DFT results

cubic FeCo2Ga (Fm-3m), manganese-for-iron substitution (MnFe), 1 in 8 | r2SCAN (remark: doubtful) | total spin magnetic moment of the cell: 41.44 Bohr magnetons
tetragonal YCo2SiP (I4mm) | r2SCAN | DOS within ~0.4 eV of E_F: 0.458 states/eV per atom | spin polarisation in the vicinity of the Fermi level: 16.92 % | largest atomic spin magnetic moment: 0.727 Bohr magnetons
Sr3V2O8 (R-3m), In substituting for Sr (10-fold site), 16.7% In | r2SCAN | a: 5.615 Å | unit-cell parameter c: 19.85 Å | doped-site bond distance d_avg, averaged over the 10 nearest neighbours: 2.705 Å | relative variation of the volume per atom: -1.124 %
ScTi2Ru3 (P4/mmm), (110) surface, 8.7 Å film | HSE06 | work function: 4.3 eV
orthorhombic V2P (Pnma) | r2SCAN | DOS within ~0.4 eV of E_F: 0.749 states/eV per atom
L21 HfNi2Al, neutral antisite aluminum on the nickel sublattice (AlNi), 32-atom cell | PBEsol | DOS within ~0.4 eV of E_F: 0.625 states/eV per atom
orthorhombic TiS3 (Cmcm), isolated sheet, 3 layers | HSE06+D3 | theoretical bandgap: 1.0 eV; vs observed: bulk TiS3 (P21/m): optical gap = 1.0 eV (rounded literature value)
tetragonal Au2Cu2SnBi (I4mm), zinc-for-gold substitution (ZnAu) (next to 1 Au, 4 Bi, 4 Cu and 1 Sn), 1 in 10 | LDA | DOS within ~0.4 eV of E_F: 0.351 states/eV per atom
La2NbIr4Ge3 (P-4m2), neutral La vacancy, 30-atom cell, from the pure elements | r2SCAN+SOC (remark: doubtful: it includes the strain energy of another functional's geometry) | formation energy: 4.5 eV
tetragonal Ta5Mo4Pt (P4/mmm), (1 0 1) surface, 9.5 Å film | EAM (force field) | surface energy σ: 2.5 J/m²
tetragonal TlInF3 (I4/mmm) | SevenNet-l3i5 (machine-learned potential) | enthalpy of formation: -2.1 eV atom⁻¹
ZrSeTe (P21/m), sheet, 1 layer | optB88-vdW | theoretical bandgap: 0.0 eV
orthorhombic RaAg2SiSe4 (I222), (0 0 1) surface, 4.2 Å film | HLE16 | electron affinity χ: 3.7 eV
trigonal Mg2Ir3Sb (P-3m1), (10-10) surface, 15.3 Å film | SevenNet-0 (machine-learned potential) | surface energy σ: 1.6 J/m²
orthorhombic CaYRhGa (Amm2) | PBEsol | enthalpy of formation: -0.6 eV atom⁻¹
tetragonal Ag4Si (P-421c) | PBEsol | stiffness matrix element C33: 144.4 GPa | stiffness matrix element C44: 50.28 GPa | Poisson's ratio (Voigt–Reuss–Hill average): 0.326 | longitudinal wave speed c_L in a polycrystal: 4.104 km/s | isotropic aggregate V_S: 2.086 km/s | elastic-constant Debye temperature T_D: 272.1 K
monoclinic Ti2VC2 (C2/m), (0 0 1) surface, 16.6 Å film | r2SCAN | surface energy σ: 2.6 J/m²
W3RhB3 (Cmcm) | r2SCAN-L | DOS within ~0.4 eV of E_F: 0.410 states/eV per atom
cubic Ba2LaRhO6 (Fm-3m), (1 1 0) surface, 6.0 Å film | HSE06 | largest atomic spin magnetic moment: 0.940 Bohr magnetons
hexagonal close-packed Mg, substitutional silver (AgMg), 1 in 36 | PBEsol | DOS within ~0.4 eV of E_F: 0.390 states/eV per atom
tetragonal BeZn3Te4 (I-42m), bismuth-for-tellurium substitution (BiTe), 1 in 16 | HSE06 | theoretical maximum gap around the Fermi energy: 2.079 eV | theoretical E_gap (HOMO-LUMO): 0.000 eV
TlSe-type InGaTe2 (I4/mcm), Ni substituting for Ga, 1 in 8 | TASK (remark: doubtful: the moment doesn't fit the electron count, so bands are partly filled on this k-mesh) | theoretical E_gap (HOMO-LUMO): 0.000 eV
Sr7PbO8 (Fm-3m) | rev-vdW-DF2 | average volume per atom: 17 Å3/atom
4H hexagonal Ag, substitutional hafnium (HfAg) (site 1 of 2), 1 in 36 | BEEF-vdW | DOS within ~0.4 eV of E_F: 0.316 states/eV per atom
monoclinic HfTa2SnSe8 (P2/m) | MS1 | DOS within ~0.4 eV of E_F: 0.230 states/eV per atom
LaAuO (R-3m), (11-20) surface, 4.1 Å film | r2SCAN+D3(BJ)-ATM | surface energy σ: 0.9 J/m²
MgZnS2 (Pnma), (010) surface, 3.7 Å film | HSE06 (remark: doubtful: the cells may differ in a second way, such as a distortion that only some of them made, so their differences needn't come from the stated change) | theoretical bandgap: 4.3 eV
Zr2Ni7 (C2/m), (001) surface, 11.9 Å film | PET-OMat-S (machine-learned potential) | surface energy σ: 2.1 J/m²
trigonal Y3Ir2AgIn3 (P31m), palladium-for-iridium substitution (PdIr), 1 in 6 | PET-MAD-S 1.6 (machine-learned potential) | substitutional energy: -0.5 eV
orthorhombic VAu2 (Cmcm) | OFR2 | DOS within ~0.4 eV of E_F: 0.799 states/eV per atom | spin polarisation in the vicinity of the Fermi level: 63.83 % | largest atomic spin magnetic moment: 1.734 Bohr magnetons
monoclinic CaLaAgSe3 (P21/m) | r2SCAN | a: 8.545 Å | length of lattice vector b: 4.184 Å | unit-cell parameter c: 9.292 Å
monoclinic CdS (Cm), mercury-for-cadmium substitution (HgCd) (site 6 of 6), 1 in 18 | PBEsol | substitutional energy: 0.9 eV